At the PET-OMAD-S (machine-learned potential) level, PdSb2 (Pnnm) (remark: without LO-TO splitting) shows a maximum zone-center phonon frequency (no LO-TO splitting) of 205 1/cm.
At the PBEsol level, Ca2LaCu (P4mm, #99) shows a theoretical band-gap energy of 0.0 eV.
At the PBEsol level, KLaSn2O6 (Imm2, #44) shows a frequency of the lowest Γ-point optical mode (negative values denote imaginary frequencies) of -98.37 1/cm, a direction-averaged optical dielectric constant of 4.720 and a directionally averaged long-wavelength refractive index of 2.172.
According to PBEsol, Au3Zn2Al (Cmmm, #65) (remark: without LO-TO splitting) has a maximum zone-center phonon frequency (no LO-TO splitting) of 256 1/cm.
At the HSE06+D3 level, BeZnI3Br (P1, #1) shows a cell volume per atom of 37 Å3/atom.
At the PBEsol level, NaAuCdS2 (P3m1, #156) shows a cell volume per atom of 22 Å3/atom.
According to r2SCAN, CaLa2Mg (P4/mmm, #123) (cell parameters taken from CaLa2Zn) has a theoretical band-gap energy of 0.0 eV.
According to LDA, K2CdBr2Cl2 (C2/m, #12) (remark: doubtful: the cell and its end members may not have kept one structure) has an E_mix (ref. K2CdBr4 and K2CdCl4, both C2/m) of 8.745 meV per atom.
At the SevenNet-l3i5 (machine-learned potential) level, ZrTiAg (P4/mmm, #123) shows a cell volume per atom of 19 Å3/atom.
According to PBEsol, Sr3ZnAl3Si2 (P-62m, #189) (remark: doubtful) has a density of electronic states g(E) within roughly 0.2 eV on either side of the Fermi level of 0.420 states/eV per atom.
According to HSE06, ordered LiBa0.5Ca0.5P (P-3m1, #164) has a formation energy per atom of -1.1 eV per atom.
At the PET-OMat-S (machine-learned potential) level, Na2Li2ZrO4 (C2/m) shows a bulk modulus K of 71 GPa.
According to r²SCAN+D3(BJ)+SOC, ordered Al0.5Ga0.5OCl (Pmm2, #25) has a theoretical minimum direct band gap of 5.230 eV.
At the PBEsol+D3(BJ) level, Au2CdSnS3Te (Cm, #8) (remark: doubtful: it includes the strain energy of another functional's geometry) shows a formation energy per atom of -0.2 eV per atom.
According to PBEsol, BaAu2Sn2 (P21/m) has a bulk modulus K of 70 GPa.
At the vdW-DF3-opt2 level, Cu2Al (I4/mmm, #139) (remark: without LO-TO splitting) shows a maximum zone-center phonon frequency (no LO-TO splitting) of 295 1/cm.
At the HSE06 level, ordered Al0.75In0.25P0.5As0.25Sb0.25 (P1, #1) shows a formation energy per atom of -0.5 eV per atom.
At the PBEsol level, RbCs2P (Fm-3m, #225) shows a me* of 0.18 m0.
According to LDA, Ba2TiGeO6 (Fm-3m) has a cell volume per atom of 12 Å3/atom.
According to HSE06, MoP (I4_1md, #109) has a cell volume per atom of 14 Å3/atom. Experiment gives MoP (P-6m2) a volume of 14.35 Å³/atom (diffraction).
According to r²SCAN+rVV10, GeCrTe3 (R-3) has a highest spin moment of any atom of 3.316 Bohr magnetons. Experiment gives GeCrTe3 (R-3) an ordered moment of 3 μB (layered van der Waals crystal, ferromagnetic, single crystal, for Cr, 10 K, magnetization).
According to PBEsol on HSE06 bands with spin–orbit coupling, ZnSiN2 (R3m, #160) (P = 20 GPa) has an electron mobility averaged over all directions at 300 K of 301.7 cm²/Vs, a basal-plane electron mobility at 300 K of 336.0 cm²/Vs and an electron mobility μe in the c direction at 300 K of 233.3 cm²/Vs.
According to PBEsol, Ra4S3O (C2/m, #12) has an aggregate shear-wave velocity VS of 1.573 km/s, a Debye temperature (elastic) of 167.7 K and a mh* (harmonic average over directions) of 0.460 m0.
According to HSE06, VNi2Si3 (P-4m2, #115) (remark: without LO-TO splitting) has a maximum zone-center phonon frequency (no LO-TO splitting) of 388 1/cm.
According to HISS, CdRhNiTl (F-43m, #216) has a theoretical band-gap energy of 0.0 eV.
At the SevenNet-0 (machine-learned potential) level, Ru5Al2 (R-3m) (on the lattice of Fe5Al2) (remark: without LO-TO splitting) shows a maximum zone-center phonon frequency (no LO-TO splitting) of 455 1/cm.
At the LDA level, Mo2C (R-3m, #166) shows a theoretical band-gap energy of 0.0 eV. Experiment gives Mo2C (hexagonal, L'3 type, P63/mmc) a band gap of 0 eV (a metal, no gap).
At the HSE06 level, NaAlSi (P-6m2) shows a density of electronic states g(E) within roughly 0.2 eV on either side of the Fermi level of 0.166 states/eV per atom and an average Fermi velocity of 5.118 10⁵ m/s.
At the r2SCAN level, Rb2BaCd2O4 (C2/m, #12) (cell parameters taken from Cs2BaCd2O4) shows a theoretical minimum direct band gap of 1.804 eV.
At the r2SCAN level, InGaPBi (P3m1, #156) shows a density of 6.153 g/cm^3, an average distance from each atom to its closest neighbor of 2.515 Å, a lattice parameter a of 4.311 Å, a cell parameter along the c axis of 7.118 Å and an average distance from the Bi site to its 4 nearest neighbors of 2.747 Å.
According to PET-MAD-S 1.6+D3(BJ) (machine-learned potential), Sr2PtSe (P4/mmm, #123) has a c44 of 17.59 GPa, a Hill-averaged Poisson ratio of 0.253, a polycrystalline longitudinal sound velocity of 3.599 km/s, an aggregate shear-wave velocity VS of 2.071 km/s and a Debye temperature (elastic) of 222.5 K.
According to r²SCAN+SOC, ordered AlP0.25As0.5Sb0.25 (I-42m, #121) has a formation energy per atom of -0.5 eV per atom.